Compound & Space group & System & Functional & Remark & Result & measured \\
\hline
delta′-NbN & P63/mmc & -0.5% biaxial strain in the (11-20) plane & LDA & - & volume 10.1 Å³/atom & unstrained NbN (P63/mmc): volume = 10.55 Å³/atom (diffraction) \\
As₂BiCsZn₄ & P4/mmm & - & r2SCAN & - & lowest optical phonon at the zone centre (negative if imaginary) -41.54 cm⁻¹ & - \\
In2Al4N3As3 & P3m1 & - & HISS & - & computed band gap 0.00 eV & - \\
K$_2$LiIrH$_6$ & No. 164 & - & PBEsol & without LO-TO splitting & highest zone-center phonon frequency 1985 cm-1 & - \\
Cd$_2$Zn$_3$S$_3$Se$_2$ & No. 44 & +3% (010) biaxial strain, out-of-plane dimension fixed & PBEsol & - & computed smallest direct gap 0.890 eV & - \\
AlSi$_5$Mo$_2$Ru$_4$ & No. 139 & - & PBEsol & - & bulk modulus 251 GPa & - \\
Ta5V & P4/mmm & - & rev-vdW-DF2 & without LO-TO splitting & highest zone-center phonon frequency 202 cm-1 & - \\
HfZr$_2$TiO$_8$ & No. 111 & - & PBEsol+DMFT & - & largest lasting moment of a d shell in the paramagnet 0.000 μB; largest instantaneous moment of a d shell 1.179 μB & - \\